SnLi₂P₂ [P-3m1, No. 164] was studied in r2SCAN, where its volume equals 17.8 Å³ per atom.

TaBiCa₂O₆ [Amm2, No. 38] was studied in r2SCAN, where its volume equals 21.2 Å³ per atom.

Within HSE06+D3, SnH₈ [I-4m2, No. 119] (at 1 GPa) (remark: doubtful: two programs disagree under rev-vdW-DF2) is found to have a volume of 11.6 Å³ per atom.

CF₄ phase II (at 1.5 GPa) was studied in r²SCAN+D3(BJ), where its volume equals 10.8 Å³ per atom. Experimentally, CF4 (C2/c) at ambient pressure has a volume of 13.32 Å³/atom (diffraction).

Within PBEsol, Ga₂TlAg₃Te₆ [I-4, No. 82] is found to have a volume of 31.3 Å³ per atom.

Within PBEsol, InKO₂ [R-3m, No. 166] is found to have a volume of 14.4 Å³ per atom.

Within PBEsol, CuMnO2 [P-1] (-1% uniaxial strain along [100]) is found to have a volume of 11.1 Å³ per atom. In experiments on unstrained CuMnO2 (C2/m), the volume is 11.38 Å³/atom (diffraction).

C3H3BrN2O3 [P21/m] was studied in MACE-MPA-0+D3(BJ) (machine-learned potential), where its volume equals 13.2 Å³ per atom.

C₂₄H₁₈N₆ [P-1, No. 2] (-1.2% biaxial strain in the (010) plane) was studied in rVV10, where its volume equals 9.6 Å³ per atom. Measurements on unstrained C24H18N6 (P-1) find a volume of 10.20 Å³/atom (298 K, diffraction).

Within vdW-DF3-opt1, SnNb₂Ti [P4₂/mmc, No. 131] is found to have a volume of 18.1 Å³ per atom.

CeCs₂I₆ [Fm-3m, No. 225] was studied in PBEsol, where its volume equals 45.0 Å³ per atom.

Bi₄Cu₂Mg₂Ba₃ [P-3m1, No. 164] was studied in PBEsol, where its volume equals 31.2 Å³ per atom.

Nb₉Ti [P4/mmm, No. 123] was studied in r2SCAN, where its volume equals 17.9 Å³ per atom.

Within GFN1-xTB (tight binding), TiO₂ [P6₂22, No. 180] (started as P3221) is found to have a volume of 17.0 Å³ per atom. In experiments on TiO2 (P42/mnm), the volume is 10.41 Å³/atom (diffraction).

NbZr₂Hf₃N₆ [P3m1, No. 156] was studied in r2SCAN, where its volume equals 11.6 Å³ per atom.

Sn₂ZrHf₅Ge [Amm2, No. 38] (-1.2% uniaxial strain along [010]) was studied in r2SCAN, where its volume equals 21.1 Å³ per atom.

Zn₂UP₂O₁₀ [C2/m, No. 12] was studied in HSE06, where its volume equals 13.0 Å³ per atom.

Within HSE06, Ga₂AuAgSm [P4/nmm, No. 129] is found to have a volume of 21.8 Å³ per atom.

CaCd2O3 [Cmmm] was studied in MACE-MPA-0 (machine-learned potential), where its volume equals 15.4 Å³ per atom.

Within r²SCAN+SOC, InMg₅ [Amm2, No. 38] is found to have a volume of 22.6 Å³ per atom.

Within HSE06, NpSi₃ [P4/mmm, No. 123] is found to have a volume of 16.8 Å³ per atom.

Within HSE06, GaInB₂N₄ [P3m1, No. 156] is found to have a volume of 9.4 Å³ per atom.

Within PET-OMat-S (machine-learned potential), Pt₂LaSbAs [P4/nmm, No. 129] is found to have a volume of 21.7 Å³ per atom.

Within PBEsol, Al₄Ru₂TaTi [P4mm, No. 99] is found to have a volume of 15.5 Å³ per atom.